Computed values

Compound  Space group  Case  Method  Remark  Result  expt.
Zn2PtO4  Cm, no. 8  -  HSE  -  calculated Eg^dir 2.96 eV  -
Pt2Br3F5  P2/c, no. 13  -  HSE  -  calculated Eg^dir 2.35 eV; calculated band gap with SOC 2.32 eV  -
Sr2NdN2Cl  P-3m1  -  HSE  4f levels left out  calculated Eg^dir 1.99 eV; calculated band gap with SOC 1.96 eV  -
CaSn(SO4)3  R3, no. 146  -  r²SCANh  -  calculated Eg^dir 4.71 eV; crystal density 2.99 g/cm^3  -
CdPa2O6  P-31m, no. 162  -  HSE  -  calculated Eg^dir 4.85 eV; calculated band gap with SOC 4.33 eV; crystal density 8.07 g/cm^3; ΔE vs. competing phases 163 meV per atom  -
tin(II) tungstate  Pnma, no. 62  -  HSE  -  calculated Eg^dir 4.00 eV; calculated band gap with SOC 3.92 eV  SnWO4 (β (cubic), P213): band gap = 2.7 eV (direct, approximate); SnWO4 (β, P213): optical gap = 2.91 eV (powder, microcubes)
Ag2CuPSe4  P1, no. 1  spin-unpolarized  HSE06+D3  -  calculated Eg^dir 1.73 eV; crystal density 6.01 g/cm^3  -
CaBi4O9  P2/c, no. 13  -  HSE  -  calculated Eg^dir 2.37 eV; calculated band gap with SOC 2.13 eV  -
Al2TaSbO8  Imm2, no. 44  -  HSE  -  calculated Eg^dir 4.30 eV; calculated band gap with SOC 4.30 eV  -
lithium bismuthate  Pnna, no. 52  -  HSE  -  calculated Eg^dir 2.45 eV; calculated band gap with SOC 2.49 eV; crystal density 7.24 g/cm^3; ΔE vs. competing phases 27 meV per atom  LiBiO3 (Pccn): optical gap = 1.8 eV (diffuse reflectance), optical gap = 1.7 eV (diffuse reflectance)
ordered Hg0.5Cd0.5As2  Pc, no. 7  -  HSE  -  calculated Eg^dir 1.27 eV; calculated band gap with SOC 1.23 eV  -
TlLa4AlTiTa4O20  P21  -  r²SCAN  -  calculated Eg^dir 2.53 eV  -
scandium digermanate  C2/c, no. 15  -  HSE  -  calculated Eg^dir 6.33 eV; calculated band gap with SOC 6.31 eV  -
CaSnF6  R-3, no. 148  -  r²SCAN  -  calculated Eg^dir 6.67 eV  -
Li2Mg2Hg3Al2S9  Cm, no. 8  -  HSE  -  calculated Eg^dir 2.88 eV  -
Hg2Mo3I7Br  P-1, no. 2  -  HSE  -  calculated Eg^dir 2.25 eV  -
NaSr2IrO6  P2_1/c, no. 14  -  HSE  -  calculated Eg^dir 1.28 eV  -
divanadium pentoxide  P4_122, no. 91  -  r²SCAN+U  -  calculated Eg^dir 1.94 eV  V2O5 (Pmmn): smallest direct gap = 2.3 eV (powder, diffuse reflectance)
stannite Cu2ZnGeSe4  I-42m  -  HSE  -  calculated Eg^dir 0.88 eV; calculated band gap with SOC 0.80 eV; crystal density 5.46 g/cm^3; ΔE vs. competing phases 7 meV per atom  density = 5.5 g/cm³ (tetragonal stannite, observed); Cu2ZnGeSe4 (phase not stated): band gap = 1.63 eV (direct); Cu2ZnGeSe4 (I-4): band gap = 1.38 eV (powder, diffuse reflectance)
Ca4As2O  I-42d, no. 122  -  HSE  -  calculated Eg^dir 1.53 eV; calculated band gap with SOC 1.52 eV  -
Ga10Se13  R3, no. 146  -  HSE  -  calculated Eg^dir 2.47 eV; calculated band gap with SOC 2.41 eV  -
K2Ba3Hf2O5ClF5  P4/nmm, no. 129  -  HSE  -  calculated Eg^dir 5.58 eV  -
ordered Cd0.5Zn0.5Te  I-42d, no. 122  -  HSE  -  calculated Eg^dir 1.81 eV; calculated band gap with SOC 1.51 eV  -
AgAuSe  C2/m, no. 12  -  HSE  -  calculated Eg^dir 0.90 eV; calculated band gap with SOC 0.74 eV  -
Sc2Ti2N5H  C2  -  HSE  -  calculated Eg^dir 2.46 eV; crystal density 4.13 g/cm^3; ΔE vs. competing phases 88 meV per atom  -
YPS  C2, no. 5  -  HSE  -  calculated Eg^dir 6.40 eV  -
CsTaWN4  P-3m1, no. 164  -  HSE  -  calculated Eg^dir 2.46 eV  -
wurtzite-derived Zn3WN4  -  -  HSE  -  calculated Eg^dir 4.04 eV; crystal density 7.36 g/cm^3  -
ordered Hf0.5Zr0.5O2  P2_1/c, no. 14  -  r²SCAN  -  calculated Eg^dir 4.55 eV  -
BaSe3S4  P3, no. 143  -  HSE  -  calculated Eg^dir 2.12 eV  -
Sr2Sn4Te2Se3S  P3m1, no. 156  -  r²SCAN+rVV10  -  calculated Eg^dir 0.89 eV  -
GaAsSe  Pnma, no. 62  -  HSE  -  calculated Eg^dir 2.04 eV; calculated band gap with SOC 2.01 eV  -